Computed values

Calculations on CuCrAsI [R3m] (+1% biaxial strain in the (0001) plane) with PBE yield a lattice parameter along the a axis of 3.949 Å, a c of 20.51 Å, a density of 5.708 g/cm3, an average nearest-neighbor distance of 2.455 Å, a minimum first-shell coordination distance d_min of I of 2.683 Å and a longest I bond length in the first coordination shell of 2.683 Å.
With LDA, we obtain for Ga₃AlN₄ [P3m1] a lattice parameter along the a axis of 3.140 Å, a c of 10.21 Å, a density of 5.568 g/cm3, an average nearest-neighbor distance of 1.911 Å, a minimum first-shell coordination distance d_min of Ga of 1.922 Å and a longest Ga bond length in the first coordination shell of 1.943 Å.
Calculations on LiMnO2 [Pmmn] (+1% biaxial strain in the (010) plane) with r2SCAN yield a lattice parameter along the a axis of 2.826 Å, a b lattice parameter of 4.512 Å, a c of 5.767 Å, a density of 4.240 g/cm3, an average nearest-neighbor distance of 1.958 Å and a minimum first-shell coordination distance d_min of O of 1.909 Å. In experiments on LiMnO2 (Pmmn), a = 2.806, b = 4.55, c = 5.747 Å (12 K, neutron powder diffraction, on the paper's own axes). In experiments on unstrained LiMnO2 (orthorhombic, Pmmn), the density is 4.2 g/cm³.
Calculations on Cu₆Ir₃Pt [P6̄m2] (-2.4% biaxial strain in the (0001) plane) with PBEsol yield a lattice parameter along the a axis of 2.584 Å, a c of 21.61 Å, a density of 15.32 g/cm3, an average nearest-neighbor distance of 2.542 Å, a minimum first-shell coordination distance d_min of Cu of 2.514 Å and a longest Cu bond length in the first coordination shell of 2.649 Å.
With PBE+U, we obtain for Li₂MnGaF₇ [Imma] a lattice parameter along the a axis of 7.541 Å, a b lattice parameter of 10.56 Å and a c of 7.054 Å.
With PBE, we obtain for strontium cerate (SrCeO₃) [P3m1] a lattice parameter along the a axis of 3.864 Å, a c of 6.088 Å, a density of 5.817 g/cm3 and an average nearest-neighbor distance of 2.311 Å. In experiments on SrCeO3 (monoclinic perovskite), the density is 5.765 g/cm³ (theoretical density).
Calculations on Mn₂CoNi [Pmmm] (-1.2% biaxial strain in the (010) plane) with PBE yield a lattice parameter along the a axis of 2.481 Å, a b lattice parameter of 3.586 Å, a c of 4.968 Å, a density of 8.546 g/cm3, an average nearest-neighbor distance of 2.464 Å and a minimum first-shell coordination distance d_min of Co of 2.481 Å.
Calculations on Co2InSb [Fm-3m] (at 4 GPa) with PBEsol yield a lattice parameter along the a axis of 6.158 Å, a density of 10.08 g/cm3, an average nearest-neighbor distance of 2.666 Å and an average nearest-neighbor distance at the 8-coordinate Co site of 2.666 Å.
With PBE+U, we obtain for PtCrO₃ [R3̄] a lattice parameter along the a axis of 5.274 Å and a c of 14.10 Å.
Calculations on MoPt [P6̄m2] (at 8 GPa) with PBEsol yield a lattice parameter along the a axis of 2.754 Å, a c of 4.449 Å, a density of 16.54 g/cm3, an average nearest-neighbor distance of 2.734 Å and an average nearest-neighbor distance at the 12-coordinate Mo site of 2.744 Å. Measurements on MoPt (phase not stated) at ambient pressure find a density of 15.7 g/cm³ (approximate).
Calculations on Sr3Co2O5Cl2 [I4/mmm] (+1.5% uniaxial strain along [110]) with PBE+D3(BJ) yield a lattice parameter along the a axis of 3.876 Å, a c of 23.81 Å, a density of 4.936 g/cm3, an average nearest-neighbor distance of 2.253 Å, a minimum first-shell coordination distance d_min of Co of 1.830 Å and a longest Co bond length in the first coordination shell of 1.952 Å. When unstrained Sr3Co2O5Cl2 (I4/mmm) is measured, a = 3.891, c = 23.875 Å (diffraction).
With PBEsol, we obtain for SnGe [R3m] a lattice parameter along the a axis of 4.312 Å, a c of 53.67 Å, a density of 5.514 g/cm3, an average nearest-neighbor distance of 2.604 Å, a minimum first-shell coordination distance d_min of Sn of 2.645 Å and a longest Sn bond length in the first coordination shell of 2.822 Å.
Calculations on NbWS₄ [P6̄m2] (+0.5% biaxial strain in the (0001) plane) with PBE+D3(BJ) yield a lattice parameter along the a axis of 3.240 Å, a c of 11.97 Å, a density of 6.178 g/cm3, an average nearest-neighbor distance of 2.438 Å, a minimum first-shell coordination distance d_min of Nb of 2.451 Å and a longest Nb bond length in the first coordination shell of 2.451 Å.
With PBEsol, we obtain for MnFe₅ [P2/m] (-1% biaxial strain in the (010) plane) a lattice parameter along the a axis of 2.377 Å, a b lattice parameter of 3.971 Å, a c of 6.762 Å, a density of 8.695 g/cm3, an average nearest-neighbor distance of 2.375 Å and a minimum first-shell coordination distance d_min of Mn of 2.377 Å.
With LDA, we obtain for GeSc₂TiO₆ [R3] (+2% biaxial strain in the (0001) plane) a lattice parameter along the a axis of 5.341 Å, a c of 13.97 Å, a density of 4.423 g/cm3, an average nearest-neighbor distance of 1.998 Å, a minimum first-shell coordination distance d_min of O of 1.889 Å and a longest O bond length in the first coordination shell of 2.170 Å.
Calculations on InCu₃O₂ [R3̄m] (-0.8% biaxial strain in the (0001) plane) with PBEsol yield a lattice parameter along the a axis of 5.695 Å, a c of 9.821 Å, a density of 6.095 g/cm3, an average nearest-neighbor distance of 1.941 Å, a minimum first-shell coordination distance d_min of In of 2.449 Å and a longest In bond length in the first coordination shell of 2.449 Å.
With PBE, we obtain for WMo₃N₄ [P3̄m1] (+4.5% biaxial strain in the (0001) plane) a lattice parameter along the a axis of 2.984 Å, a c of 11.18 Å, a density of 10.17 g/cm3, an average nearest-neighbor distance of 2.204 Å, a minimum first-shell coordination distance d_min of W of 2.236 Å and a longest W bond length in the first coordination shell of 2.236 Å.
With PBE, we obtain for GeSi₆C₆Sn [R3m] a lattice parameter along the a axis of 3.225 Å, a c of 58.06 Å, a density of 4.114 g/cm3, an average nearest-neighbor distance of 1.944 Å, a minimum first-shell coordination distance d_min of Si of 1.845 Å and a longest Si bond length in the first coordination shell of 1.959 Å.
Calculations on alpha-titanium [P6₃/mmc] (at 4 GPa) with PBEsol yield a lattice parameter along the a axis of 2.866 Å, a c of 4.531 Å, a density of 4.934 g/cm3, an average nearest-neighbor distance of 2.805 Å, a minimum first-shell coordination distance d_min of Ti of 2.805 Å and a longest Ti bond length in the first coordination shell of 2.866 Å. As measured, Ti (α, hcp, P63/mmc) at ambient pressure has a = 2.95, c = 4.683 Å. As measured, Ti (α, hexagonal close-packed, P63/mmc) at ambient pressure has a density of 4.51 g/cm³ (298 K).
Calculations on AlB2N3 [P-6m2] with PBE+D3(BJ) yield a lattice parameter along the a axis of 2.701 Å, a c of 20.30 Å, a density of 2.346 g/cm3 and an average nearest-neighbor distance of 1.592 Å.
With PBE, we obtain for an ultrathin sheet of Sn₂PtS₄Se₂ a lattice parameter along the a axis of 3.727 Å, a b lattice parameter of 19.23 Å, an average nearest-neighbor distance of 2.503 Å, a z_max − z_min of the atomic positions of 3.015 Å, a minimum first-shell coordination distance d_min of Se of 2.531 Å and a longest Se bond length in the first coordination shell of 2.714 Å.
Calculations on Ru2GeSi [Pmn21] with PBEsol yield a lattice parameter along the a axis of 2.974 Å, a b lattice parameter of 5.861 Å, a c of 6.370 Å, a density of 9.058 g/cm3, an average nearest-neighbor distance of 2.455 Å and a minimum first-shell coordination distance d_min of Ru of 2.436 Å.
Calculations on TlSbPBr [R3m] (+1.6% biaxial strain in the (0001) plane) with PBEsol yield a lattice parameter along the a axis of 4.036 Å, a c of 23.59 Å, a density of 6.541 g/cm3, an average nearest-neighbor distance of 2.895 Å, a minimum first-shell coordination distance d_min of Tl of 3.108 Å and a longest Tl bond length in the first coordination shell of 3.161 Å.
Calculations on VCr₃Si₄ [R3] (+2.4% biaxial strain in the (0001) plane) with PBEsol yield a lattice parameter along the a axis of 6.616 Å, a c of 7.859 Å, a density of 5.338 g/cm3, an average nearest-neighbor distance of 2.331 Å, a minimum first-shell coordination distance d_min of Si of 2.320 Å and a longest Si bond length in the first coordination shell of 2.938 Å.
With PBEsol, we obtain for MgZn₂O₃ [R3] (at 15 GPa) a lattice parameter along the a axis of 5.492 Å, a c of 14.93 Å, a density of 5.190 g/cm3, an average nearest-neighbor distance of 1.911 Å, a minimum first-shell coordination distance d_min of Mg of 1.902 Å and a longest Mg bond length in the first coordination shell of 1.925 Å.
Calculations on HfTi₃O₈ [Cmmm] (-1.5% biaxial strain in the (010) plane) with PBEsol yield a lattice parameter along the a axis of 6.453 Å, a b lattice parameter of 6.625 Å, a c of 5.936 Å, a density of 5.891 g/cm3, an average nearest-neighbor distance of 1.939 Å and a minimum first-shell coordination distance d_min of O of 1.911 Å.
Calculations on hexagonal copper(II) selenide with PBE yield a lattice parameter along the a axis of 4.032 Å, a c of 17.55 Å, a density of 5.745 g/cm3, an average nearest-neighbor distance of 2.392 Å, a minimum first-shell coordination distance d_min of Se of 2.328 Å and a longest Se bond length in the first coordination shell of 2.497 Å. In the lab, CuSe (P63/mmc) shows a = 3.939, c = 17.25 Å (powder, X-ray diffraction) and a density of 6 g/cm³.
With PBEsol, we obtain for epsilon-tantalum nitride [P6̄2m] a lattice parameter along the a axis of 5.186 Å, a c of 2.896 Å, a density of 14.40 g/cm3 and an average nearest-neighbor distance of 2.078 Å. Experimentally, it has a = 5.185, c = 2.908 Å (ε, hexagonal, powder, Debye-Scherrer X-ray diffraction) and a density of 14.36 g/cm³ (hexagonal, theoretical (X-ray) density).
With PBE, we obtain for Re₃FeAs₁₀ [P1̄] a lattice parameter along the a axis of 7.857 Å, a b lattice parameter of 8.732 Å and a c of 8.777 Å.
With LDA, we obtain for GaInAsBi [P3m1] (-1% biaxial strain in the (11-20) plane) a lattice parameter along the a axis of 4.298 Å, a c of 7.051 Å, a density of 6.831 g/cm3, an average nearest-neighbor distance of 2.542 Å, a minimum first-shell coordination distance d_min of In of 2.617 Å and a longest In bond length in the first coordination shell of 2.847 Å.
With PBE, we obtain for Ga₅As₃Sb₂ [R3m] (+1% biaxial strain in the (0001) plane) a lattice parameter along the a axis of 4.246 Å, a c of 51.22 Å, a density of 5.089 g/cm3, an average nearest-neighbor distance of 2.535 Å, a minimum first-shell coordination distance d_min of As of 2.485 Å and a longest As bond length in the first coordination shell of 2.569 Å.
Calculations on VFeC [P3m1] (-0.8% uniaxial strain along [0001]) with PBEsol yield a lattice parameter along the a axis of 2.862 Å, a c of 4.133 Å, a density of 6.730 g/cm3, an average nearest-neighbor distance of 1.926 Å, a minimum first-shell coordination distance d_min of C of 1.892 Å and a longest C bond length in the first coordination shell of 1.994 Å.